Computed values

formula  symmetry  case  theory  remark  highest-frequency Γ mode without LO–TO splitting [1/cm]  experiment
GeBi₂Te₄  R-3m  at 8 GPa  GFN1-xTB (tight binding)  without LO-TO splitting  191  GeBi2Te4 (R-3m) at ambient pressure: highest zone-centre phonon 159.8 cm⁻¹ (single crystal, 4 K, Raman scattering)
AuAlTe₂  R-3m  -  PBE  without LO-TO splitting  238  -
Mo₄PtNi₃  P4/mmm  -  PET-OMat-S (machine-learned potential)  without LO-TO splitting  221  -
delafossite CuAlO₂  R-3m  -  PBE+D3(BJ)  without LO-TO splitting  750  highest zone-centre phonon 773 cm⁻¹ (delafossite 3R, powder, 300 K, Raman spectroscopy)
TiAl  P-6m2  (11-20)-plane biaxial strain: +0.8%  PET-OMat-S (machine-learned potential)  without LO-TO splitting  317  -
CdSe  Fm-3m  +2.4% [111] uniaxial strain  PBEsol  without LO-TO splitting  104  unstrained CdSe (wurtzite, P63mc): zone-centre TO phonon 172 cm⁻¹ (E1 (E perpendicular to c))
alpha-Zr  P6₃/mmc  -  MACE-MPA-0 (machine-learned potential)  without LO-TO splitting  108  -
TaMn₂  P6₃/mmc  (0001)-plane biaxial strain: +1.6%  r2SCAN  without LO-TO splitting  285  -
V2MnCoAs2  R3m  -4.5% biaxial strain in the (11-20) plane, other dimensions held  PBE  without LO-TO splitting  381  -
La₂O₂Se  P-3m1  (0001)-plane biaxial strain: -3%  PBE  without LO-TO splitting  375  -
LiCuF2  P4/mmm  -  SevenNet-l3i5 (machine-learned potential)  doubtful: it relaxed to a cell whose proportions differ from the given one's by over 8%; without LO-TO splitting  297  -
InSb  -  +1% [001] uniaxial strain  optB88-vdW  without LO-TO splitting  169  unstrained InSb (zincblende, F-43m): highest zone-centre phonon 179.6 cm⁻¹ (300 K, polarized micro-Raman)
Mg₃HgZn₂O₆  Cm  -  MACE-MPA-0 (machine-learned potential)  without LO-TO splitting  572  -
brucite (MgH₂O₂)  -  shear strain of +4.5% between the [0001] and [1-100] directions  rev-vdW-DF2  doubtful; without LO-TO splitting  3621  unstrained MgH2O2 (brucite, P-3m1): highest zone-centre phonon 3698 cm⁻¹ (A2u O-H stretch, IR-active)
ordered Zr₀.₅Ti₀.₅O₂  I-4m2  under biaxial strain of +2% in the (001) plane, other dimensions fixed  LDA  without LO-TO splitting  622  unstrained Zr0.5Ti0.5O2 (alloy, Pbcn): highest zone-centre phonon 799 cm⁻¹ (Raman spectroscopy)
AgScF₄  R-3m  -  PBE  without LO-TO splitting  442  -